Calculated properties

orthorhombic zirconium manganese phosphide ZrMnP(010) (No. 62), 7.2-Å-thick slab | HSE12 (remark: doubtful: it includes the strain energy of another functional's geometry) | surface energy σ: 1.71 J m⁻²
tetragonal intermetallic NiPt(001) (No. 141), 3.8-Å-thick slab | DFT (LDA) | surface energy σ: 2.60 J m⁻²
tetragonal KAg2SbSe4 (No. 121), neutral vacancy on the silver sublattice, calculated in a cell of 32 atoms | hybrid DFT (HSE06) (remark: doubtful: the result may have an error that comes from the set-up or the analysis) | calculated largest gap near E_F: 0.944 eV
trigonal uranium bismuth oxide UBi2O6(11-20) (No. 164), 3.9-Å-thick slab | DFT (r2SCAN) | VBM depth below vacuum: 6.40 eV
Cs2LaAgI6 (P-3m1), (10-10) surface, 7.2 Å film | SCAN+rVV10 | CBM depth below vacuum: 2.24 eV
trigonal intermetallic MgRh3In2(10-10) (No. 164), 11.6-Å-thick slab | HSE03 (remark: doubtful: it includes the strain energy of another functional's geometry) | surface energy σ: 1.89 J m⁻²
tetragonal titanium vanadium nitride TiV3N (No. 123) | WC | density of electronic states g(E) within roughly 0.4 eV on either side of the Fermi level: 0.993 states/eV per atom
Y2Au (Pnma) | PET-OMAD-S (machine-learned potential) | V/N: 25.4 Å3/atom; vs measured: volume = 26.05 Å³/atom (293 K, diffraction)
Ba2Sr2Pd (P4/mmm) | DFT (LDA) | density of electronic states g(E) within roughly 0.4 eV on either side of the Fermi level: 0.685 states/eV per atom
tolovkite (IrSbS) (No. 198) | revM11 | calculated band-gap energy: 7.18 eV
tetragonal lanthanum zinc gallium germanide LaZn2GaGe (No. 129), neutral vacancy on the germanium sublattice, calculated in a cell of 40 atoms | DFT (r2SCAN) | density of electronic states g(E) within roughly 0.4 eV on either side of the Fermi level: 0.257 states/eV per atom
orthorhombic lanthanum lutetium iridium telluride La2Lu4IrTe2 (No. 38) | DFT (LDA) | density of electronic states g(E) within roughly 0.4 eV on either side of the Fermi level: 0.851 states/eV per atom